DFT results

compound	symmetry	case	theory	average volume per atom [Å^3/atom]	experiment
Cr$_2$F$_5$	C2/c	no spin	vdW-DF2	12.3	Cr2F5 (C2/c): volume = 12.85 Å³/atom (diffraction)
ordered Al$_{0.625}$In$_{0.375}$P$_{0.25}$As$_{0.25}$Sb$_{0.5}$	Cm	-0.8% biaxial strain in the (010) plane	DFT-PBEsol	26.7	-
ordered Ge$_{0.25}$Si$_{0.75}$O$_2$	P3	+0.8% uniaxial strain along [0001]	MACE-MPA-0 (machine-learned potential)	16.8	-
GaSb	Cmcm	at 2 GPa	DFT (LDA)	21.9	-
SrAgSF	P4/nmm	-1.2% uniaxial strain along [001]	PBEsol+D3(BJ)	17.4	-
LiRuCd2	Fm-3m	-	PET-OMat-S (machine-learned potential)	17.1	-
Sn$_2$Ge$_3$Si$_7$	Cm	-1.5% uniaxial strain along [001]	DFT-r2SCAN	22.6	-
NbRuCo$_2$	Pmm2	-	PET-OMat-S (machine-learned potential)	13.1	-
Ag$_2$CuSn	P3m1	-	DFT-r2SCAN	18.1	-
Nb2CSi	R-3m	-	DFT-PBEsol	13.9	-
SrCaHfAlO6	F-43m	-	rVV10	12.4	-
Ba$_3$B$_2$As$_4$	P2$_1$2$_1$2$_1$	-	DFT-r2SCAN	32.0	-
Nb$_2$RuPt	P4/mmm	-	rev-vdW-DF2	16.0	-
VMn2Al	P4/mmm	-	MACE-MPA-0 (machine-learned potential)	12.3	-
HO	P4$_1$2$_1$2	-	rev-vdW-DF2	7.5	volume = 8.24 Å³/atom (diffraction)
RhNiCu	I4mm	-1% biaxial strain in the (001) plane	DFT-PBE	12.4	-
ZrCr$_3$N$_4$	R$\bar{3}$m	-	SevenNet-l3i5 (machine-learned potential)	9.7	-
1T-PdTe$_2$	-	-3% biaxial strain in the (0001) plane	DFT-r2SCAN	24.4	unstrained PdTe2 (P-3m1): volume = 23.90 Å³/atom (113 K, diffraction)
1T-SnSe2	P-3m1	+1.2% biaxial strain in the (0001) plane	revPBE+D3(BJ)	24.9	unstrained SnSe2 (P-3m1): volume = 25.74 Å³/atom (diffraction)
cubic AlP	-	-	GFN1-xTB (tight binding)	21.5	-
LiInTe2	R3m	+1% biaxial strain in the (0001) plane	DFT-PBE	34.7	-
ordered Sn$_{0.25}$Ge$_{0.75}$	P6$_3$mc	-	GFN1-xTB (tight binding)	26.1	-
ordered WS$_{0.5}$Se$_{1.5}$	C2/m	-	rev-vdW-DF2	20.0	-
Tc$_2$Al	I4/mmm	-2.25% uniaxial strain along [001]	DFT-r2SCAN	13.8	-
zinc-blende ZnSe	F-43m	-	r²SCAN+D3(BJ)	22.4	volume = 22.55 Å³/atom (diffraction)
Cs$_2$CdPbBr$_6$	P4/mmm	-1.5% biaxial strain in the (100) plane	DFT-r2SCAN	37.3	-
ordered Hf$_{0.5}$Zr$_{0.5}$Se$_2$	Cmmm	-	DFT-PBEsol	25.6	-
Na3As	Fm-3m	-0.5% uniaxial strain along [110]	DFT-PBEsol	22.1	unstrained Na3As (P63/mmc): volume = 25.17 Å³/atom (diffraction)
Ni$_2$AgGe	Fm$\bar{3}$m	-	MACE-MPA-0 (machine-learned potential)	13.4	-
GaAlBN$_3$	Cm	at 16 GPa	rev-vdW-DF2	8.7	-
ordered Ga$_{0.75}$Al$_{0.25}$N	Pm	-2% biaxial strain in the (001) plane	PBE+D3	11.1	-
FeCoNi	I4mm	-	DFT-PBE	11.2	-